[DFT (PBE)] Heusler Co2FeIn in Fm-3m: maximum on-site magnetic moment = 2.86 μB, spontaneous magnetization = 1.12 T, magnitude of the spin polarization at the Fermi level = 19 %, energetic preference for ferromagnetism over the lowest-lying alternative ordering = 129 meV per magnetic atom
[DFT (PBE)] Cr3O2F4 in P42/mnm: maximum on-site magnetic moment = 2.78 μB, spontaneous magnetization = 0.44 T, magnitude of the spin polarization at the Fermi level = 63 %, energetic preference for ferromagnetism over the lowest-lying alternative ordering = -22 meV per magnetic atom
[DFT (r2SCAN)] Co₂CaB₂ in Pnma: maximum on-site magnetic moment = 0.49 μB, spontaneous magnetization = 0.00 T, magnitude of the spin polarization at the Fermi level = 0.0 %, energetic preference for ferromagnetism over the lowest-lying alternative ordering = -7 meV per magnetic atom
[r2SCAN+U] Mn₃K₄O₈ in Pn3̄m (remark: the magnetic order is undecided): maximum on-site magnetic moment = 2.61 μB, spontaneous magnetization = 0.15 T, energetic preference for ferromagnetism over the lowest-lying alternative ordering = -70 meV per magnetic atom
[DFT (r2SCAN)] Ba2CoSbO6 in I4/mmm: maximum on-site magnetic moment = 2.84 μB, spontaneous magnetization = 0.00 T, energetic preference for ferromagnetism over the lowest-lying alternative ordering = -63 meV per magnetic atom
[DFT (r2SCAN)] CuMn₄Rb₃P₄ in Amm2: maximum on-site magnetic moment = 4.02 μB, spontaneous magnetization = 0.00 T, magnitude of the spin polarization at the Fermi level = 82 %, energetic preference for ferromagnetism over the lowest-lying alternative ordering = -280 meV per magnetic atom
[r2SCAN+U+rVV10] Mn₂Mg₂AsBr₅ in P3̄m1 (remark: the magnetic order is undecided): maximum on-site magnetic moment = 4.59 μB, spontaneous magnetization = 0.00 T
[DFT (r2SCAN)] KCuF5 in P4/nmm: maximum on-site magnetic moment = 0.43 μB, spontaneous magnetization = 0.00 T, energetic preference for ferromagnetism over the lowest-lying alternative ordering = -1 meV per magnetic atom
[DFT (r2SCAN)] CaMg2MnH8 in P-3m1 (remark: the magnetic order is undecided): maximum on-site magnetic moment = 0.74 μB, spontaneous magnetization = 0.00 T, energetic preference for ferromagnetism over the lowest-lying alternative ordering = -1 meV per magnetic atom
[DFT (r2SCAN)] WTi in Fd3̄m: maximum on-site magnetic moment = 0.66 μB, spontaneous magnetization = 0.30 T, magnitude of the spin polarization at the Fermi level = 23 %, energetic preference for ferromagnetism over the lowest-lying alternative ordering = 7 meV per magnetic atom
[DFT (r2SCAN)] VMnNiO₅ in C2/c: maximum on-site magnetic moment = 3.27 μB, spontaneous magnetization = 0.25 T, energetic preference for ferromagnetism over the lowest-lying alternative ordering = -18 meV per magnetic atom
[DFT (LDA)] orthorhombic calcium manganese oxide: maximum on-site magnetic moment = 2.11 μB, spontaneous magnetization = 0.00 T, energetic preference for ferromagnetism over the lowest-lying alternative ordering = -116 meV per magnetic atom [measured: ordered moment 2.6 μB (for Mn)]